Calculated properties

crystal  space group  theory  result  experimental value
FrLiTe  P4/nmm  r2SCAN shifted to the HSE06 gap + spin-orbit coupling  refractive index n (λ → ∞) 2.21; high-frequency relative permittivity 4.89; n at 589 nm 2.39; zero-frequency electronic birefringence Δn(0) 0.020; optical anisotropy Δn (589 nm) 0.035; direct optical absorption onset E_onset at 1 μm⁻¹ 2.55 eV  -
trigonal PbCeTeO6  P-31c  r2SCAN shifted to the HSE06 gap  refractive index n (λ → ∞) 2.07; high-frequency relative permittivity 4.28; n at 589 nm 2.15; zero-frequency electronic birefringence Δn(0) 0.145; optical anisotropy Δn (589 nm) 0.164; ν_d 17  -
rhombohedral YBiSe3  R3m  r2SCAN shifted to the HSE06 gap + spin-orbit coupling  refractive index n (λ → ∞) 3.43; high-frequency relative permittivity 11.8; n at 589 nm 3.75; zero-frequency electronic birefringence Δn(0) 0.318; optical anisotropy Δn (589 nm) 0.044; direct optical absorption onset E_onset at 1 μm⁻¹ 0.79 eV  -
HfMo2O8  P-3m1  r2SCAN+rVV10 shifted to the HSE06 gap  refractive index n (λ → ∞) 2.02; high-frequency relative permittivity 4.08; n at 589 nm 2.07; zero-frequency electronic birefringence Δn(0) 0.044; optical anisotropy Δn (589 nm) 0.046; ν_d 26  -
TiNiIrGa  F-43m  r2SCAN shifted to the HSE06 gap  refractive index n (λ → ∞) 5.98; high-frequency relative permittivity 35.7; n at 589 nm 1.79; direct optical absorption onset E_onset at 1 μm⁻¹ 1.24 eV; computed optical absorption onset relative to E_g 0.18 eV; direct optical absorption onset E_onset at 10 μm⁻¹ 1.27 eV  -
monoclinic C4H14Cl2NO8Sm  P2_1  r2SCAN+rVV10 shifted to the HSE06 gap  refractive index n (λ → ∞) 1.60; high-frequency relative permittivity 2.57; n at 589 nm 1.62; zero-frequency electronic birefringence Δn(0) 0.047; optical anisotropy Δn (589 nm) 0.050; ν_d 56  -
rhombohedral Cs2HF  R-3m  r2SCAN+rVV10 shifted to the HSE06 gap  refractive index n (λ → ∞) 1.62; high-frequency relative permittivity 2.63; n at 589 nm 1.65; zero-frequency electronic birefringence Δn(0) 0.005; optical anisotropy Δn (589 nm) 0.005; ν_d 30  -
monoclinic PdPO4·H2O  C2/c  r2SCAN shifted to the HSE06 gap  refractive index n (λ → ∞) 2.08; high-frequency relative permittivity 4.33; n at 589 nm 2.25; zero-frequency electronic birefringence Δn(0) 0.102; optical anisotropy Δn (589 nm) 0.240; ν_d 5.6  -
trigonal KSrSmBr6  P-31c  r2SCAN+rVV10 shifted to the HSE06 gap  refractive index n (λ → ∞) 1.73; high-frequency relative permittivity 2.99; n at 589 nm 1.76; zero-frequency electronic birefringence Δn(0) 0.015; optical anisotropy Δn (589 nm) 0.016; ν_d 31  -
CoRuF6  R-3  r2SCAN+U shifted to the HSE06 gap  refractive index n (λ → ∞) 1.73; high-frequency relative permittivity 3.01; n at 589 nm 1.79; zero-frequency electronic birefringence Δn(0) 0.034; optical anisotropy Δn (589 nm) 0.040; direct optical absorption onset E_onset at 1 μm⁻¹ 2.42 eV  -
triclinic Tl2U3O8(IO3)4  P-1  r2SCAN shifted to the HSE06 gap + spin-orbit coupling  refractive index n (λ → ∞) 1.99; high-frequency relative permittivity 3.95; n at 589 nm 2.04; zero-frequency electronic birefringence Δn(0) 0.152; optical anisotropy Δn (589 nm) 0.154; ν_d 23  -
ErBiW2O9  Pnma  r2SCAN shifted to the HSE06 gap  refractive index n (λ → ∞) 2.17; high-frequency relative permittivity 4.69; n at 589 nm 2.23; zero-frequency electronic birefringence Δn(0) 0.090; optical anisotropy Δn (589 nm) 0.102; ν_d 26  -
rhombohedral PtSe2  R-3m  r2SCAN+rVV10 shifted to the HSE06 gap  refractive index n (λ → ∞) 4.16; high-frequency relative permittivity 17.3; n at 589 nm 4.37; zero-frequency electronic birefringence Δn(0) 0.479; optical anisotropy Δn (589 nm) 1.588; direct optical absorption onset E_onset at 1 μm⁻¹ 1.10 eV  -
triclinic BaLaBiNiO6  P1  r2SCAN+U shifted to the HSE06 gap  refractive index n (λ → ∞) 2.27; high-frequency relative permittivity 5.15; n at 589 nm 2.43; zero-frequency electronic birefringence Δn(0) 0.054; optical anisotropy Δn (589 nm) 0.066; direct optical absorption onset E_onset at 1 μm⁻¹ 2.61 eV  -
rhombohedral BaMg(CO3)2  R-3c  r2SCAN shifted to the HSE06 gap  refractive index n (λ → ∞) 1.64; high-frequency relative permittivity 2.70; n at 589 nm 1.66; zero-frequency electronic birefringence Δn(0) 0.161; optical anisotropy Δn (589 nm) 0.168; ν_d 69  refractive index 1.519 (at 589 nm, along c, 298 K, immersion)
SrSmCuSe3  Cmcm  r2SCAN+rVV10 shifted to the HSE06 gap  refractive index n (λ → ∞) 2.60; high-frequency relative permittivity 6.75; n at 589 nm 2.84; zero-frequency electronic birefringence Δn(0) 0.081; optical anisotropy Δn (589 nm) 0.101; direct optical absorption onset E_onset at 1 μm⁻¹ 2.42 eV  -
Rb3Mg2Br2Cl5  I4/mmm  r2SCAN+rVV10 shifted to the HSE06 gap  refractive index n (λ → ∞) 1.69; high-frequency relative permittivity 2.84; n at 589 nm 1.71; zero-frequency electronic birefringence Δn(0) 0.009; optical anisotropy Δn (589 nm) 0.010; ν_d 46  -
trigonal Rb3NpTi2O8  P-3m1  r2SCAN shifted to the HSE06 gap  refractive index n (λ → ∞) 1.83; high-frequency relative permittivity 3.35; n at 589 nm 1.87; zero-frequency electronic birefringence Δn(0) 0.058; optical anisotropy Δn (589 nm) 0.057; ν_d 28  -
cubic Ba2CdAmO6  Fm-3m  r2SCAN shifted to the HSE06 gap  refractive index n (λ → ∞) 2.19; high-frequency relative permittivity 4.79; n at 589 nm 2.29; direct optical absorption onset E_onset at 1 μm⁻¹ 2.94 eV; computed optical absorption onset relative to E_g 0.57 eV; direct optical absorption onset E_onset at 10 μm⁻¹ 3.21 eV  -
Pb2ScInBr8  P2/m  r2SCAN shifted to the HSE06 gap + spin-orbit coupling  refractive index n (λ → ∞) 2.20; high-frequency relative permittivity 4.84; n at 589 nm 2.42; zero-frequency electronic birefringence Δn(0) 0.099; optical anisotropy Δn (589 nm) 0.186; direct optical absorption onset E_onset at 1 μm⁻¹ 2.31 eV  -
trigonal FrCe(SO4)2  P-3  r2SCAN+U shifted to the HSE06 gap  refractive index n (λ → ∞) 1.52; high-frequency relative permittivity 2.32; n at 589 nm 1.53; zero-frequency electronic birefringence Δn(0) 0.014; optical anisotropy Δn (589 nm) 0.015; ν_d 84  -
Sn2P2Se6  Pc  r2SCAN+rVV10 shifted to the HSE06 gap  refractive index n (λ → ∞) 3.07; high-frequency relative permittivity 9.39; n at 589 nm 3.59; zero-frequency electronic birefringence Δn(0) 0.036; optical anisotropy Δn (589 nm) 0.192; direct optical absorption onset E_onset at 1 μm⁻¹ 2.22 eV  -
cubic Cs2MnSnBr6  Fm-3m  r2SCAN+U+rVV10 shifted to the HSE06 gap  refractive index n (λ → ∞) 2.04; high-frequency relative permittivity 4.16; n at 589 nm 2.16; ν_d 9.9; direct optical absorption onset E_onset at 1 μm⁻¹ 3.02 eV; computed optical absorption onset relative to E_g 0.30 eV  -
monoclinic Eu(CO3)F  C2  r2SCAN shifted to the HSE06 gap  refractive index n (λ → ∞) 2.03; high-frequency relative permittivity 4.11; n at 589 nm 2.46; zero-frequency electronic birefringence Δn(0) 0.489; optical anisotropy Δn (589 nm) 0.998; direct optical absorption onset E_onset at 1 μm⁻¹ 2.25 eV  -
triclinic C22H24O2  P-1  r2SCAN+rVV10 shifted to the HSE06 gap  refractive index n (λ → ∞) 1.79; high-frequency relative permittivity 3.20; n at 589 nm 1.86; zero-frequency electronic birefringence Δn(0) 0.403; optical anisotropy Δn (589 nm) 0.489; ν_d 15  -
BaLaCuTeS2  Cmcm  r2SCAN+rVV10 shifted to the HSE06 gap  refractive index n (λ → ∞) 2.48; high-frequency relative permittivity 6.15; n at 589 nm 2.71; zero-frequency electronic birefringence Δn(0) 0.109; optical anisotropy Δn (589 nm) 0.127; direct optical absorption onset E_onset at 1 μm⁻¹ 2.34 eV  -
tetragonal RbK2TcO4  I-42m  r2SCAN shifted to the HSE06 gap  refractive index n (λ → ∞) 1.85; high-frequency relative permittivity 3.43; n at 589 nm 1.92; zero-frequency electronic birefringence Δn(0) 0.133; optical anisotropy Δn (589 nm) 0.150; direct optical absorption onset E_onset at 1 μm⁻¹ 2.54 eV  -
orthorhombic SrZnZr2N4  Cmcm  r2SCAN shifted to the HSE06 gap  refractive index n (λ → ∞) 2.76; high-frequency relative permittivity 7.62; n at 589 nm 3.10; zero-frequency electronic birefringence Δn(0) 0.138; optical anisotropy Δn (589 nm) 0.430; direct optical absorption onset E_onset at 1 μm⁻¹ 1.88 eV  -
monoclinic K2CuHCl6  P2_1/c  r2SCAN+rVV10 shifted to the HSE06 gap  refractive index n (λ → ∞) 2.03; high-frequency relative permittivity 4.11; n at 589 nm 2.75; zero-frequency electronic birefringence Δn(0) 0.235; optical anisotropy Δn (589 nm) 0.525; direct optical absorption onset E_onset at 1 μm⁻¹ 2.09 eV  -
monoclinic SnGe3Se4  Pm  r2SCAN+rVV10 shifted to the HSE06 gap  refractive index n (λ → ∞) 3.62; high-frequency relative permittivity 13.1; n at 589 nm 4.88; zero-frequency electronic birefringence Δn(0) 0.141; optical anisotropy Δn (589 nm) 0.490; direct optical absorption onset E_onset at 1 μm⁻¹ 1.57 eV  -
C22H10Cl4N2  P-1  r2SCAN+rVV10 shifted to the HSE06 gap  refractive index n (λ → ∞) 2.00; high-frequency relative permittivity 3.99; n at 589 nm 2.43; zero-frequency electronic birefringence Δn(0) 0.614; optical anisotropy Δn (589 nm) 0.702; direct optical absorption onset E_onset at 1 μm⁻¹ 2.03 eV  -
Na2CeSb2S6  C2/m  r2SCAN+rVV10 shifted to the HSE06 gap  refractive index n (λ → ∞) 2.82; high-frequency relative permittivity 7.97; n at 589 nm 3.11; zero-frequency electronic birefringence Δn(0) 0.520; optical anisotropy Δn (589 nm) 0.921; direct optical absorption onset E_onset at 1 μm⁻¹ 1.75 eV  -